Simulation summary

Task: estimate the r2SCAN+rVV10 result for Mg2MnPBr3 [P-3m1, #164].
Answer: maximum local magnetic moment 3.71 μ_B, magnetization 0.00 T and energy of the lowest non-ferromagnetic order relative to the ferromagnetic state -423 meV per magnetic atom

Task: estimate the r2SCAN+U result for CaTi2O4 [Cmcm, #63].
Answer: maximum local magnetic moment 0.64 μ_B, magnetization 0.00 T and energy of the lowest non-ferromagnetic order relative to the ferromagnetic state -112 meV per magnetic atom

Q: What does DFT (PBE) give for Eu5Au11In4 [I4, #79]?
A: The maximum local magnetic moment is 6.71 μ_B, the magnetization is 0.17 T, the unsigned degree of spin polarisation at EF is 8 % and the energy of the lowest non-ferromagnetic order relative to the ferromagnetic state is -1 meV per magnetic atom.

Q: What does DFT (PBE) give for Fe6SiP [P4/mmm, #123]?
A: The maximum local magnetic moment is 2.60 μ_B, the magnetization is 1.28 T, the unsigned degree of spin polarisation at EF is 1 % and the energy of the lowest non-ferromagnetic order relative to the ferromagnetic state is 55 meV per magnetic atom.

Q: What does DFT (PBE) give for ScFe2Co2B4 [P4_2mc, #105]?
A: The maximum local magnetic moment is 0.20 μ_B, the magnetization is 0.10 T, the unsigned degree of spin polarisation at EF is 50 % and the energy of the lowest non-ferromagnetic order relative to the ferromagnetic state is 3 meV per magnetic atom.

Task: estimate the r2SCAN+rVV10 result for Cu2TiI2Cl3 [Cmcm, #63].
Answer: maximum local magnetic moment 0.52 μ_B, magnetization 0.00 T and energy of the lowest non-ferromagnetic order relative to the ferromagnetic state -28 meV per magnetic atom

In experiments on BaFeO3 (cubic perovskite, Pm-3m), the saturation moment per atom is 0.7 μB (powder, in a saturating field, magnetisation).
Task: estimate the DFT (r2SCAN) result for BaFeO3 [R3m, #160].
Answer: maximum local magnetic moment 3.57 μ_B, magnetization 0.00 T and energy of the lowest non-ferromagnetic order relative to the ferromagnetic state -27 meV per magnetic atom

Q: What does r2SCAN+U give for K2MgCrF6 [Cmmm, #65]?
A: The maximum local magnetic moment is 3.11 μ_B, the magnetization is 0.00 T and the energy of the lowest non-ferromagnetic order relative to the ferromagnetic state is -2 meV per magnetic atom.

Task: estimate the r2SCAN+rVV10 result for Tl2ReI6 [Fm-3m, #225].
Answer: maximum local magnetic moment 2.05 μ_B, magnetization 0.00 T and energy of the lowest non-ferromagnetic order relative to the ferromagnetic state -30.6 meV per magnetic atom

Task: estimate the r2SCAN+U result for TlVWCl6 [P3m1, #156].
Answer: maximum local magnetic moment 2.43 μ_B, magnetization 0.00 T and energy of the lowest non-ferromagnetic order relative to the ferromagnetic state -201 meV per magnetic atom

Q: What does DFT (r2SCAN) give for Mn2PdRhTe2 [P-4m2]?
A: The maximum local magnetic moment is 4.22 μ_B, the magnetization is 0.88 T, the unsigned degree of spin polarisation at EF is 66 % and the energy of the lowest non-ferromagnetic order relative to the ferromagnetic state is 26 meV per magnetic atom.

Measurements on LuFeO3 (P63cm) find an ordered moment of 2.84 μB (for Fe, 6 K, neutron diffraction). Measurements on LuFeO3 (Pnma) find a saturation magnetisation of 0.01189 T (weak ferromagnetism of canted antiferromagnet).
Q: What does r2SCAN+U give for LuFeO3 [Cmcm, #63]?
A: The maximum local magnetic moment is 3.94 μ_B, the magnetization is 0.00 T and the energy of the lowest non-ferromagnetic order relative to the ferromagnetic state is -59 meV per magnetic atom.